Calculated properties

| Crystal | Space group | Case | measured | Functional | Remark | Result |
|---|---|---|---|---|---|---|
| NbPCl | P-6m2 | - | - | GGA-PBEsol | - | density of electronic states g(E) within roughly 0.4 eV on either side of the Fermi level 0.648 states/eV per atom |
| TiCrN2 | P-3m1 | -0.5% biaxial strain in the (0001) plane | - | GGA-PBEsol | - | density of electronic states g(E) within roughly 0.4 eV on either side of the Fermi level 0.625 states/eV per atom; spin polarization near EF 33.89 %; max. atomic spin moment ms 2.237 μ_B; energy difference ΔE with respect to the unstrained lattice 0.879 meV atom⁻¹; half-trace of the in-plane stress tensor (compression negative) -2.612 GPa |
| Nb2ZrHfO8 | Amm2 | - | - | r²SCAN | doubtful: the average over energy may be far from the value at the Fermi level itself, and can even change the other way | density of electronic states g(E) within roughly 0.4 eV on either side of the Fermi level 0.565 states/eV per atom |
| WNb2TaO8 | P-1 | -1% uniaxial strain parallel to [010] | - | GGA-PBEsol | - | density of electronic states g(E) within roughly 0.4 eV on either side of the Fermi level 0.432 states/eV per atom; energy difference ΔE with respect to the unstrained lattice 1.048 meV atom⁻¹; uniaxial stress (tension positive) -3.026 GPa |
| SnTiZr2S8 | P2/m | -0.75% uniaxial strain parallel to [100] | - | PBE+D3(BJ) | - | density of electronic states g(E) within roughly 0.4 eV on either side of the Fermi level 0.125 states/eV per atom; energy difference ΔE with respect to the unstrained lattice 0.487 meV atom⁻¹; uniaxial stress (tension positive) -0.906 GPa |
| Cu2SbBr | P3m1 | - | - | PBE+D4 | - | density of electronic states g(E) within roughly 0.4 eV on either side of the Fermi level 0.413 states/eV per atom |
| CuInIr4O8 | F-43m | -1.2% uniaxial strain along [110] | - | DFT-LDA | - | density of electronic states g(E) within roughly 0.4 eV on either side of the Fermi level 0.327 states/eV per atom |
| Mo3SnS8 | Imm2 | - | - | r2SCAN+rVV10 | - | density of electronic states g(E) within roughly 0.4 eV on either side of the Fermi level 0.199 states/eV per atom |
| CoMn | Amm2 | - | - | vdW-DF-C09 | - | density of electronic states g(E) within roughly 0.4 eV on either side of the Fermi level 1.318 states/eV per atom; max. atomic spin moment ms 0.247 μ_B |
| Ni2PtCo9 | P4/mmm | - | - | GGA-PBEsol | - | density of electronic states g(E) within roughly 0.4 eV on either side of the Fermi level 1.106 states/eV per atom; spin polarization near EF -62.74 %; max. atomic spin moment ms 1.644 μ_B |
| Sr3Nb2S7 | C2/m | - | - | r²SCAN | - | density of electronic states g(E) within roughly 0.4 eV on either side of the Fermi level 0.248 states/eV per atom |
| Ag3CuIn8 | C222 | -2.4% uniaxial strain along [100] | - | GGA-PBEsol | - | density of electronic states g(E) within roughly 0.4 eV on either side of the Fermi level 0.371 states/eV per atom |
| MoPt2SnS8 | Cm | - | - | r2SCAN+rVV10 | doubtful: the average over energy may be far from the value at the Fermi level itself, and can even change the other way | density of electronic states g(E) within roughly 0.4 eV on either side of the Fermi level 0.288 states/eV per atom |
| Mo3W2NbS6Se6 | P-62m | -1.5% uniaxial strain parallel to [0001] | - | rev-vdW-DF2 | doubtful | density of electronic states g(E) within roughly 0.4 eV on either side of the Fermi level 0.193 states/eV per atom |
| Ta2ZrC3 | P-3m1 | ε_biax = +1.2% in the (0001) plane | - | GGA-PBEsol | - | density of electronic states g(E) within roughly 0.4 eV on either side of the Fermi level 0.280 states/eV per atom; energy difference ΔE with respect to the unstrained lattice 5.653 meV atom⁻¹; half-trace of the in-plane stress tensor (compression negative) 6.769 GPa |
| Mo3TaSe8 | P-6m2 | ε_biax = -1.6% in the (0001) plane | - | GFN1-xTB (tight binding) | - | density of electronic states g(E) within roughly 0.4 eV on either side of the Fermi level 0.287 states/eV per atom; energy difference ΔE with respect to the unstrained lattice 5.048 meV atom⁻¹; half-trace of the in-plane stress tensor (compression negative) -2.684 GPa |
| CoPt | P63/mmc | spins alternating (0001) planes | CoPt (CuAuI type, P4/mmm): ordered moment = 1.6 μB (for Co, atomically ordered) | GGA-PBEsol | - | density of electronic states g(E) within roughly 0.4 eV on either side of the Fermi level 1.474 states/eV per atom; max. atomic spin moment ms 1.859 μ_B; energy relative to the ferromagnetically initialized state 125.9 meV per Co atom |
| β-Fe2PO5 | I41/amd | +0.5% uniaxial strain parallel to [110] | unstrained Fe2PO5 (Pnma): ordered moment = 4.22 μB (for Fe, the larger of two iron sites, at 12.1 K) | GGA-PBEsol | - | density of electronic states g(E) within roughly 0.4 eV on either side of the Fermi level 0.529 states/eV per atom; max. atomic spin moment ms 3.542 μ_B; energy difference ΔE with respect to the unstrained lattice 0.179 meV atom⁻¹; uniaxial stress (tension positive) 0.879 GPa |
| Bi-II | - | - | - | SCAN | doubtful | density of electronic states g(E) within roughly 0.4 eV on either side of the Fermi level 0.565 states/eV per atom |
| HfCrSb2 | P-3m1 | +2% biaxial strain in the (0001) plane | - | rSCAN | - | density of electronic states g(E) within roughly 0.4 eV on either side of the Fermi level 0.533 states/eV per atom; max. atomic spin moment ms 3.235 μ_B |
| α-Co2Si | - | magnetic ordering: ferromagnetic | - | r²SCAN | - | density of electronic states g(E) within roughly 0.4 eV on either side of the Fermi level 0.635 states/eV per atom; spin polarization near EF -35.44 %; max. atomic spin moment ms 1.101 μ_B |
| HgMg5 | P2/m | - | - | GGA-PBE | - | density of electronic states g(E) within roughly 0.4 eV on either side of the Fermi level 0.344 states/eV per atom |
| Ti2NbTa3C6 | C2 | under 20 GPa | - | r²SCAN | - | density of electronic states g(E) within roughly 0.4 eV on either side of the Fermi level 0.277 states/eV per atom |
| Bi3Sn2In3Au7 | P3m1 | ε_biax = -1.5% in the (0001) plane | - | GGA-PBE | - | density of electronic states g(E) within roughly 0.4 eV on either side of the Fermi level 0.430 states/eV per atom; energy difference ΔE with respect to the unstrained lattice 0.800 meV atom⁻¹; half-trace of the in-plane stress tensor (compression negative) -0.157 GPa |